First-principles data

## NaAs (P4/mmm)
MACE-MPA-0 (machine-learned potential) results
volume: 20.7 Å³/atom

## 19H-SiC
MACE-MPA-0 (machine-learned potential) results
volume: 10.6 Å³/atom
expt.: volume = 10.34 Å³/atom (diffraction)